{"compound": "Zr2Hf3S6Te4", "space_group": "P1", "system": "neutral tellurium-on-sulfur antisite defect (site 6 of 6), 30-atom cell", "method": "r²SCAN+D3(BJ)", "mean outward shift of the defect site's first shell of neighbours [Å]": 0.074, "largest shift of a host atom [Å]": 0.109}
{"compound": "Cs2RhF4Cl2", "space_group": "I4/mmm", "system": "(100) surface, 3.5 Å film", "method": "HSE06", "surface energy [J/m2]": 0.14}
{"compound": "Ga2S2Te", "space_group": "I41md", "system": "phosphorus replacing gallium, 1 in 12", "method": "PBEsol", "substitution energy [eV]": 2.24}
{"compound": "ordered Mg0.5Cd0.5S", "space_group": "P-4m2", "system": "neutral sulfur vacancy, 32-atom cell, from the pure elements", "method": "PBEsol", "formation energy [eV]": 3.17}
{"compound": "TiZr2Hf2N5", "space_group": "I4mm", "system": "neutral hafnium vacancy (site 1 of 2), 50-atom cell, from the pure elements", "method": "PBEsol", "formation energy [eV]": 2.42}
{"compound": "In3Mg4", "space_group": "P63/m", "system": "silicon replacing indium, 5.56% Si", "method": "LDA", "density of states within about 0.4 eV of the Fermi level [states/eV per atom]": 0.417}
{"compound": "Co3Fe2", "space_group": "R-3m", "method": "PET-OMat-S (machine-learned potential)", "remark": "not the ground state", "volume [Å³/atom]": 10.8}
{"compound": "(10-10) In3RuY3Ge2 surface", "space_group": "P-62m", "system": "18.8 Å film", "method": "r2SCAN", "surface energy [J/m2]": 1.15}
{"compound": "In2Sc3Y3N8", "space_group": "P2/m", "method": "LDA", "remark": "doubtful: it includes the strain energy of another functional's geometry", "formation energy [eV/atom]": -1.59}
{"compound": "Ca2ZnN2", "space_group": "I4/mmm", "method": "PBEsol", "volume [Å³/atom]": 15.7, "experimental value": "volume = 16.26 Å³/atom (diffraction)"}
{"compound": "Ga6Ge5", "space_group": "R-3c", "system": "neutral germanium-on-gallium antisite defect, 44-atom cell", "method": "r2SCAN", "mean outward shift of the defect site's first shell of neighbours [Å]": 0.020, "largest shift of a host atom [Å]": 0.136}
{"compound": "AlAgSSe", "space_group": "I212121", "system": "germanium replacing aluminum, 1 in 8", "method": "r2SCAN", "lattice constant a [Å]": 5.770, "lattice constant b [Å]": 5.979, "lattice constant c [Å]": 10.71, "mean distance from the doped site to its 4 nearest neighbours [Å]": 2.467, "change in volume per atom [%]": 1.172}
{"compound": "MoTi4C4N", "space_group": "R-3m", "system": "sulfur replacing nitrogen, 1 in 4", "method": "r2SCAN", "lattice constant a [Å]": 3.073, "lattice constant c [Å]": 37.73, "mean distance from the doped site to its 6 nearest neighbours [Å]": 2.321, "change in volume per atom [%]": 2.670}
{"compound": "(101) CrTi2 surface", "space_group": "I4/mmm", "system": "5.8 Å film", "method": "HSE06", "density of states within about 0.2 eV of the Fermi level [states/eV per atom]": 0.668}
{"compound": "(110) RhSc5Mg4 surface", "space_group": "P4/mmm", "system": "9.2 Å film", "method": "AM05", "density of states within about 0.2 eV of the Fermi level [states/eV per atom]": 1.222}
{"compound": "Hf4Ta4MnRu7", "space_group": "P-43m", "method": "SevenNet-l3i5 (machine-learned potential)", "formation energy [eV/atom]": -0.56}
{"compound": "Cd3Mg3S5Te", "space_group": "Cm", "system": "arsenic replacing sulfur (site 3 of 5), 1 in 15", "method": "LDA", "largest spin moment on one atom [μB]": 0.224}
{"compound": "(110) MnP-type iridium monosilicide surface", "space_group": "Pnma", "system": "9.8 Å film", "method": "vdW-DF-cx", "work function [eV]": 5.01, "experimental value": "IrSi (Pnma): work function = 5.08 eV (photoemission in UHV)"}
{"compound": "Hg3Cd3S2Te4", "space_group": "Pm", "system": "neutral tellurium vacancy (site 2 of 4), 24-atom cell, from the pure elements", "method": "PET-MAD-S 1.6 (machine-learned potential)", "formation energy [eV]": 1.61}
{"compound": "Y2LaMg9", "space_group": "R-3m", "system": "barium replacing lanthanum, 1 in 4", "method": "AM05", "density of states within about 0.4 eV of the Fermi level [states/eV per atom]": 0.895}
{"compound": "distrontium cuprate", "space_group": "Immm", "system": "antimony replacing copper, 1 in 5", "method": "r²SCAN+D3(BJ)", "remark": "doubtful: the average over energy may be far from the value at the Fermi level itself, and can even change the other way", "density of states within about 0.4 eV of the Fermi level [states/eV per atom]": 0.142}
{"compound": "InAgCu2P2O8", "space_group": "C2/m", "method": "r2SCAN", "volume [Å³/atom]": 12.2}
{"compound": "Mn3Ga", "space_group": "P63/mmc", "system": "(10-10) surface, 8.8 Å film", "method": "HSE12s", "remark": "not the ground state; doubtful: the cells may be in different spin or electronic states, so their differences needn't come from the stated change", "magnetic moment [μB/atom]": 2.86}
{"compound": "In4Ag3CuTe8", "space_group": "Cm", "method": "SevenNet-0 (machine-learned potential)", "shear modulus (Hill average) [GPa]": 7.33, "Young's modulus (Hill average) [GPa]": 20.50, "highest zone-centre vibration of the computed cell [cm⁻¹]": 171.1, "energy of mixing from AgInTe2 and CuInTe2 in the Pmn21 structure [meV/atom]": -0.816, "Poisson's ratio (Hill average)": 0.398, "longitudinal speed of sound in a polycrystal [km/s]": 2.770}
{"compound": "Zn2CdSTe2", "space_group": "I-4m2", "system": "neutral tellurium vacancy, 30-atom cell, from the pure elements", "method": "MACE-MPA-0 (machine-learned potential)", "formation energy [eV]": 1.90}
{"compound": "SnTa2HfSe8", "space_group": "P2/m", "system": "neutral native tantalum interstitial, 36-atom cell, from the pure elements", "method": "r²SCAN+D3(BJ)", "formation energy [eV]": -0.05}
{"compound": "Zn4CdSe4Te", "space_group": "R3m", "method": "r2SCAN", "remark": "doubtful: the gap is so narrow that the bands may be inverted", "electron effective mass [m_e]": 0.09}
{"compound": "NaBGeO4", "space_group": "I-4", "system": "lead replacing sodium, 1 in 8", "method": "PBEsol", "substitution energy [eV]": 4.65}
{"compound": "copper indium telluride", "space_group": "I-42d", "method": "HSE06", "calculated widest gap near the Fermi level [eV]": 1.066, "calculated gap between filled and empty levels [eV]": 1.066, "experimental value": "band gap = 1.06 eV"}
{"compound": "ordered PtSe1.8Te0.2", "space_group": "P3m1", "system": "neutral selenium vacancy (site 3 of 9), 45-atom cell, from the pure elements", "method": "MACE-MPA-0 (machine-learned potential)", "remark": "doubtful: it includes the strain energy of another functional's geometry", "formation energy [eV]": 1.25}
{"compound": "V2SnS6", "space_group": "C2/m", "method": "rev-vdW-DF2", "density of states within about 0.4 eV of the Fermi level [states/eV per atom]": 0.532, "spin polarisation near the Fermi level [%]": 6.18, "largest spin moment on one atom [μB]": 0.421}
{"compound": "(100) PbSr4Se5 surface", "space_group": "I4/m", "system": "19.6 Å film", "method": "PBEsol+D3", "electron affinity [eV]": 2.13}